DFT results

We ran HSE06 on a 2D sheet of WSeTe (in-plane strain: +1.5%, biaxial) and found that its theoretical electronic band gap is 1.59 eV.
As measured, unstrained Si3N4 (P31c) has an optical gap of 5.6 eV (powder, diffuse reflectance edge). We ran HSE06@PBE on alpha-Si₃N₄ (P31c) (-1.5% [0001] uniaxial strain, lateral dimensions fixed) and found that its theoretical electronic band gap is 5.99 eV.
We ran SevenNet-l3i5 (machine-learned potential) on ScYAg₆ (R-3m) and found that its lowest Γ-point phonon frequency excluding acoustic modes (imaginary reported as negative) is 30.25 cm⁻¹.
We ran PW91 on Sr₂TaSnO₆ (P4/mmm) and found that its theoretical electronic band gap is 0.00 eV.
When CsYOS (Pmm2) is calculated with PW91, the hole effective mass (harmonic mean over directions) is 0.931 m_e.
We ran MACE-MPA-0 (machine-learned potential) on GeGa₂S₄ (I-4m2) (remark: without LO-TO splitting) and found that its ω_max(Γ) is 327 cm⁻¹.
We ran rVV10 on WMo₃S₄Te₄ (P3m1) and found that its a-axis lattice constant is 3.402 Å, its cell parameter along the c axis is 26.64 Å, its density ρ is 6.905 g/cm3 and its average distance from each atom to its closest neighbor is 2.585 Å.
We ran PBE on ordered W₀.₁₂₅Mo₀.₈₇₅N (P-6m2) (+0.8% (0001) biaxial strain) and found that its strain component in the direction normal to (0001) is -0.428 %.
When CaH₂GeO₄ (I-42d) is calculated with r2SCAN, the enthalpy of formation is -1.99 eV per atom.
When ordered W₃Ga₀.₅Al₀.₅ (Pm-3) is calculated with PBEsol, the enthalpy of formation is -0.02 eV per atom.
We ran PBEsol on PdRu₃Ge₂Si₂ (Pm) and found that its density of states N(E) averaged over approximately EF ± 0.2 eV is 0.424 states/eV per atom.
We ran GW (G0W0 from PBE) on Sc₂GaN₃ (P-3m1) and found that its theoretical electronic band gap is 1.81 eV.
When elpasolite Cs₂NaYF₆ is calculated with vdW-DF-cx, the bulk elastic modulus is 32 GPa.
When PtNi3Si4 (P21) (+4.5% uniaxial strain along [001]) is calculated with PBE, the density of states N(E) averaged over approximately EF ± 0.4 eV is 0.293 states/eV per atom and the σ_uniaxial (tensile > 0) is 4.214 GPa.
When ordered Mg₀.₅Zn₀.₅O (Pmc2₁) (-0.8% strain applied along the [100] axis) is calculated with PBEsol, the a-axis lattice constant is 3.246 Å, the cell length b is 5.631 Å, the cell parameter along the c axis is 5.176 Å, the density ρ is 4.271 g/cm3, the average distance from each atom to its closest neighbor is 1.966 Å and the shortest O–neighbor distance in the first coordination shell is 1.960 Å.
When FeCoW₂O₈ (P2) (+1% (001) biaxial strain) is calculated with PBE, the V/N is 11.3 Å³ per atom.
When LiMn₆Ag₂F₁₈ (P321) is calculated with PBE+U, the a-axis lattice constant is 9.260 Å and the cell parameter along the c axis is 4.757 Å.
We ran PBE+U on GdNi₉Ge₂ (I4₁/amd) and found that its magnetization M is 0.58 μB/atom.
We ran PBEsol on fluorite-type PtSn₂ (Fm-3m) (biaxially strained by -2.4% in the (001) plane, cell otherwise fixed) and found that its lowest Γ-point phonon frequency excluding acoustic modes (imaginary reported as negative) is 146.3 cm⁻¹.
When Pt4S3Se4Te (Pm) (+2% biaxial strain in the (001) plane, other dimensions held) is calculated with rev-vdW-DF2, the average distance from each atom to its closest neighbor is 2.400 Å, the shortest Te–neighbor distance in the first coordination shell is 2.603 Å and the distance from tellurium to the furthest atom in its first coordination sphere is 3.366 Å.
In experiments on MnNi (P4/mmm), the volume is 11.89 Å³/atom (diffraction). We ran vdW-DF-C09 on MnNi (Amm2) and found that its V/N is 10.6 Å³ per atom.
When t-HfO₂ is calculated with r2SCAN+SOC (remark: doubtful), the hole effective mass (harmonic mean over directions) is 1.271 m_e.
We ran r2SCAN+rVV10 on NbSnS₄ (P-3m1) (remark: without LO-TO splitting) and found that its ω_max(Γ) is 383 cm⁻¹.
When Ni₃Sn₂Sb₂ (C2/m) (+2% (100) biaxial strain) is calculated with PBEsol, the distance from antimony to the furthest atom in its first coordination sphere is 2.669 Å and the strain component in the direction normal to (100) is -1.998 %.
We ran PBE on Co₃InSnS₂ (R-3m) (+1.5% (11-20) biaxial strain) and found that its strain component in the direction normal to (11-20) is -0.803 %.
We ran PBEsol on Sr₂HfMnO₆ (P4/mmm) (P = 10 GPa) (remark: not the ground state) and found that its maximum site-projected spin moment is 2.620 μB.
Measurements on ErAs (Fm-3m) find a volume of 23.54 Å³/atom (diffraction). We ran SevenNet-0 (machine-learned potential) on ErAs (Fm-3m) and found that its V/N is 24.1 Å³ per atom.
When GeBi2Te4 (R3m) (+3% biaxial strain in the (0001) plane) is calculated with optB88-vdW, the energy difference ΔE with respect to the unstrained lattice is 11.04 meV atom⁻¹ and the ⟨σ∥⟩ (tension positive) is 1.649 GPa.
In the lab, unstrained BaPtP (P213) shows a band gap of 0 eV (a metal, no gap). We ran PBE on BaPtP (P2₁3) (keeping the BaPtAs lattice) and found that its theoretical electronic band gap is 0.00 eV.
When YLuO₃ (P3m1) is calculated with SevenNet-0 (machine-learned potential), the isotropic shear modulus μ (Hill approximation) is 35.57 GPa, the isotropic Young's modulus in the Voigt–Reuss–Hill (VRH) scheme is 99.01 GPa, the elastic modulus C11 is 249.1 GPa, the elastic modulus C12 is 152.4 GPa, the elastic modulus C13 is 105.7 GPa and the elastic modulus C33 is 182.1 GPa.
In experiments on FeO (Fm-3m), the ordered moment is 4.03 μB (for Fe, for the composition Fe₀.₉₉O, at 8 K, by neutron diffraction, on a powder). We ran BLYP on FeO (Fm-3m) (started as I4/mmm) and found that its density of states N(E) averaged over approximately EF ± 0.2 eV is 0.639 states/eV per atom, its average Fermi velocity is 3.040 10⁵ m/s, its spin polarisation of the electronic states near the Fermi level is -98.90 % and its maximum site-projected spin moment is 3.600 μB.
When Ge₂Sn₂S₃Te (Pmmm) is calculated with BLYP, the theoretical electronic band gap is 0.00 eV.